Calculated properties

MoSeTe (P-6m2), P-6m2 order with 7% unlike pairs by PBE+D3(BJ) -> heat of formation -0.45 eV/atom
Hg2ZnTe3 (C2), (001) plane strained biaxially by +1% by RPBE+D3 -> mean atomic volume 30.7 Å^3/atom
SrYNiO4 (Pnma) by r2SCAN meta-GGA -> largest atomic spin magnetic moment 0.860 μ_B
Lu3Ni2Si3 (Cmcm) by DFT (PBE) -> cell parameter a 4.088 Å, lattice parameter b 9.922 Å, length of lattice vector c 13.58 Å
Cs2Pb2Cl3I3 (P-4m2) by r2SCAN+rVV10 -> wavenumber of the lowest-lying optical phonon at the Brillouin zone centre (negative if imaginary) -61.30 cm^-1
V3Ni (Pm-3n) by DFT (PBE) (remark: doubtful: it includes the strain energy of another functional's geometry) -> heat of formation -0.15 eV/atom
Ba4PbO5 (I4/mmm) by SevenNet-0 (machine-learned potential) (remark: without LO-TO splitting) -> highest optical phonon frequency at Γ 367 cm^-1
CoAl5 (R-3c) by EAM (force field) -> single-crystal elastic constant C44 31.42 GPa
CaMg2Sb2 (P-3m1), +1% [11-20] uniaxial strain, lateral dimensions fixed by DFT (PBE) -> elastic strain energy 0.677 meV atom⁻¹, uniaxial stress (tension positive) 0.764 GPa
tin(IV) nitride (Sn3N4) (P31c) by DFT (PBE) -> calculated minimum vertical band gap 0.167 eV [experiment: Sn3N4 (γ, spinel, Fd-3m): band gap 1.55 eV]
K2TeOF4 (Cmcm), P = 1.5 GPa by DFT (PBEsol) -> conduction-band effective mass 1.64 m_e
CdAl4 (R-3m), under uniaxial strain of -1% in the [11-20] direction by DFT (PBEsol) -> length of lattice vector c 36.44 Å, density ρ 4.214 g/cc, mean NN distance 2.837 Å, shortest Al–X distance (X in the first shell) 2.819 Å, maximum first-shell Al–neighbour separation r_max 3.128 Å, mean lateral strain ε_lat 0.455 %
bismuth oxyselenide (Bi2O2Se) (I4/mmm), under uniaxial strain of -3% in the [001] direction by PBE+D3(BJ) (remark: without LO-TO splitting) -> highest optical phonon frequency at Γ 444 cm^-1
Cs2NaCrF6 (Fm-3m) by PBE+U -> largest atomic spin magnetic moment 2.827 μ_B
cesium lead trichloride (CsPbCl3) (Pnma) by DFT (PBEsol) -> mean atomic volume 32.5 Å^3/atom [experiment: CsPbCl3 (Pm-3m): volume 35.22 Å³/atom (diffraction)]
HfSeTe, two-dimensional structure, under an in-plane biaxial strain of +4.8% by DFT (PBE) (remark: without LO-TO splitting) -> highest optical phonon frequency at Γ 183 cm^-1
Fe3In2 (R-3m) by r2SCAN meta-GGA -> magnetization M 1.40 μB per atom
berlinite-type gallium orthophosphate by DFT-LDA -> mean atomic volume 12.3 Å^3/atom [experiment: volume 12.60 Å³/atom (173 K, diffraction)]
PbSnCl4 (R-3m) by DFT (PBEsol) -> conduction-band effective mass 0.49 m_e
YScInN3 (P-3m1), (0001) plane strained biaxially by +2% by DFT (PBE) (remark: doubtful) -> elastic strain energy 11.74 meV atom⁻¹
Ag11CuSn4 (Amm2) by DFT (PBE) -> cell parameter a 4.799 Å, lattice parameter b 12.03 Å, length of lattice vector c 10.55 Å, density ρ 9.397 g/cc, mean NN distance 2.946 Å, shortest Sn–X distance (X in the first shell) 2.946 Å
Nb4Al3C6 (P63/mmc) by r2SCAN meta-GGA -> density ρ 5.984 g/cc, mean NN distance 2.105 Å, cell parameter a 3.245 Å, length of lattice vector c 31.94 Å, average nearest-neighbor distance at the 6-coordinate Nb site 2.293 Å
RbWO3 (Pm-3m) by DFT (PBEsol) -> heat of formation -2.14 eV/atom
CsPbFBr2 (P4/mmm) by DFT-LDA -> density ρ 5.359 g/cc, mean NN distance 2.854 Å, cell parameter a 5.897 Å, length of lattice vector c 4.625 Å, average nearest-neighbor distance at the 2-coordinate F site 2.312 Å
TiVO4 (Cmmm) by PBE+U -> magnetization M 0.17 μB per atom
ordered SnS1.5Se0.5 (P3m1), (0001) plane strained biaxially by -1.2% by PBE+D3(BJ) -> hole effective mass (harmonic mean over directions) 0.499 m_e, elastic strain energy 3.144 meV atom⁻¹, average in-plane stress (tensile positive) -1.782 GPa
HfMnSi2 (Immm) by DFT (PBE) -> largest atomic spin magnetic moment 1.440 μ_B
Ni3Ag3Sn2 (Pmm2) by MACE-MPA-0 (machine-learned potential) -> wavenumber of the lowest-lying optical phonon at the Brillouin zone centre (negative if imaginary) 55.84 cm^-1
dicopper oxide (Cu2O) (R-3m) by GW (G₀W₀@PBE) -> calculated minimum vertical band gap 2.160 eV [experiment: Cu2O (Pn-3m): band gap 2.1 eV (298 K)]
wurtzite cadmium(II) sulfide (P63mc), (0001) plane strained biaxially by +1.5% by DFT (PBE) -> wavenumber of the lowest-lying optical phonon at the Brillouin zone centre (negative if imaginary) 44.29 cm^-1
α-titanium (P63/mmc) by DFT (PBEsol) -> near-Fermi-level density of states (DOS, window half-width ≈ 0.2 eV) 1.094 states/eV per atom
tetragonal perovskite SRO (I4/mcm) by DFT (PBE) (remark: without LO-TO splitting) -> highest optical phonon frequency at Γ 624 cm^-1